Computed values

Formula & Space group & System & Method & Remark & Highest Γ-point phonon frequency [cm^-1] & measured \\
\hline
rhombohedral Al4BNSb4 & R3m, no. 160 & - & PET-OMat-S (machine-learned potential) & without LO-TO splitting & 682 & - \\
MnP-type PtSi & - & - & DFT-r2SCAN & without LO-TO splitting & 411 & - \\
D019 Ti3Sn & - & - & GAM & without LO-TO splitting & 286 & - \\
Si2SnGe & Cc & +1% uniaxial strain along [001] & DFT-HSE06 & without LO-TO splitting & 486 & - \\
trigonal Sc2InAl3N6 & P-3m1, no. 164 & +0.8% biaxial strain parallel to (0001) & DFT-r2SCAN & without LO-TO splitting & 747 & - \\
coloradoite (HgTe) & - & +1.2% biaxial strain parallel to (001) & SOGGA & without LO-TO splitting & 112 & HgTe (zinc blende, F-43m): highest zone-centre phonon = 116 cm⁻¹ (film, 1.5 K, resonant Raman scattering) \\
hexagonal LaCuPb & P63mc, no. 186 & - & DFT-r2SCAN & without LO-TO splitting & 149 & - \\
tetragonal Sc4MgAg & P4/mmm, no. 123 & - & MACE-MPA-0 (machine-learned potential) & without LO-TO splitting & 218 & - \\
CsI2 & C2/m & +2.25% shear strain between [010] and [100] & MACE-MPA-0+D3(BJ) (machine-learned potential) & without LO-TO splitting & 173 & - \\
rhombohedral In4BPSb4 & R3m, no. 160 & - & DFT-PBEsol & without LO-TO splitting & 530 & - \\
trigonal H2P2ZrO6 & P-3m1, no. 164 & - & HSE06+D3 & without LO-TO splitting & 2569 & - \\
rhombohedral In5Al2As7 & R3m, no. 160 & - & DFT-PBEsol & without LO-TO splitting & 357 & - \\